Simulation summary

| Compound | Space group | Case | Method | Remark | Result | observed |
|---|---|---|---|---|---|---|
| CaGdPt4(110) surface | No. 216 | - | r²SCAN | - | surface energy σ 1.49 J/m2 | - |
| MgHg8Cd7O16 | C2/m | - | HSE06 | - | magnetization M 0.00 μB/atom | - |
| Ca2MoO4(100) surface | No. 61 | - | r2SCAN+U | - | surface energy σ 1.17 J/m2 | - |
| HgZn15Ti16O48 | No. 146 | - | r2SCANh | - | calculated energy gap 4.13 eV | - |
| Y2Ni2In | No. 65 | - | PBEsol | - | average energy of a set of vacancies 1.79 eV | - |
| LaZnGa | P63/mmc | - | r²SCAN | - | shear modulus of elasticity 46 GPa; elastic modulus (E) 112 GPa | - |
| Sr3AlSb3 | No. 64 | - | r²SCAN | - | shear modulus of elasticity 21 GPa; elastic modulus (E) 52 GPa | - |
| C6H14O4N4S | No. 15 | - | r2SCAN+rVV10 | - | bulk modulus B0 20 GPa | - |
| Pt7Sn8WS8 | No. 1 | - | r²SCAN | - | largest site-resolved magnetic moment 0.78 Bohr magnetons; Js 0.00 T; FM stabilisation energy against the most favourable competing order -43.2 meV per magnetic atom | - |
| Pb15CoS48 | Cm | (100) surface | r2SCAN+rVV10 | - | surface energy σ 0.27 J/m2 | - |
| TaW2B4(015) surface | No. 71 | - | r²SCAN | - | surface energy σ 2.26 J/m2 | - |
| KMg2Cd2As3(0001) surface | No. 166 | - | r²SCAN | - | r2SCAN-calculated energy of nondissociative adsorption of NH3 -0.62 eV | - |
| Y2Zr3Si4 | No. 14 | - | r²SCAN | - | average volume per atom 20.2 Å³ per atom | - |
| Zr3SnO8 | P1 | - | G0W0@r2SCAN (with r2SCAN's spin-orbit coupling added) | - | calculated lowest direct G₀W₀ quasiparticle gap including SOC 5.53 eV; calculated ΔEg (direct minus fundamental, SOC-corrected G0W0) 0.02 eV | - |
| Nd3Cu4Ge4(011) surface | No. 71 | - | PBEsol | - | surface energy σ 1.32 J/m2 | - |
| ordered Mg0.8Zn0.2Se(11-20) surface | No. 156 | - | the study of adsorption in HSE06 (starting from r2SCAN+rVV10's structures) | - | CO adsorption energy (HSE06) -0.40 eV | - |
| Nd5Sb4Te | I4/m | - | r2SCAN+rVV10 | 100% if the elements aren't told apart | fractional area of the dominant set of symmetry-equivalent faces on the Wulff polyhedron 67 % | - |
| MgB | Cmcm | - | r²SCAN | - | bulk modulus B0 90 GPa | - |
| HfTi5C3 | C2/m | - | r²SCAN | - | shear modulus of elasticity 111 GPa; elastic modulus (E) 278 GPa | - |
| CsMgCl3 | P63/mmc | - | evGW0 from r2SCAN | - | minimum direct band gap (evGW0) 8.95 eV | band gap 8.5 eV |
| La3Ru8B6 | Fmmm | - | r²SCAN | - | magnetization M 0.00 μB/atom | - |
| C11b tungsten disilicide | - | - | r²SCAN | - | ρλ product 51.5 10⁻¹⁶ Ω m²; ρλ along the best axis 45.4 10⁻¹⁶ Ω m²; resistivity × electron MFP, worst axis 55.3 10⁻¹⁶ Ω m²; majority-minus-minority spin polarisation of the current 0.00 % | - |
| BaZn3Sn | No. 107 | - | r²SCAN | - | calculated energy gap 0.00 eV | - |
| TlY3O6 | No. 206 | - | a search for surface states (r2SCAN) | - | calculated energy range of the band gap covered by surface states 0.17 eV; calculated in-gap extent of occupied surface states above the bulk VBM 0.17 eV; calculated intrusion of empty surface bands into the bulk gap 0.00 eV | - |
| Sn(PO4)(OH) | No. 2 | - | HSE06 | - | average volume per atom 11.7 Å³ per atom | - |
| YFe2B2 | I4/mmm | - | r²SCAN | the magnetic order is undecided | magnetization M 0.59 μB/atom | - |
| Hf2NbIn | P4/mmm | - | r2SCAN+rVV10 | - | shear modulus of elasticity 51 GPa; elastic modulus (E) 133 GPa | - |
| Rb4SnCl6 | No. 167 | - | r2SCAN+rVV10 | - | E_f -2.01 eV/atom | - |
| manganese bismuth selenide (Bi2MnSe4) | No. 12 | - | HSE06 | - | calculated energy gap 1.46 eV | - |
| Bi16Sc15SbO48 | No. 146 | - | r2SCANh | - | magnetization M 0.00 μB/atom | - |
| Zr4SiC2 | No. 194 | - | r²SCAN | - | magnetization M 0.00 μB/atom | - |
| RbEr2Cu3Se5 | No. 63 | - | HSE06 | 4f levels left out | calculated lowest direct bandgap 2.24 eV; calculated band gap in the presence of spin-orbit coupling 1.99 eV | - |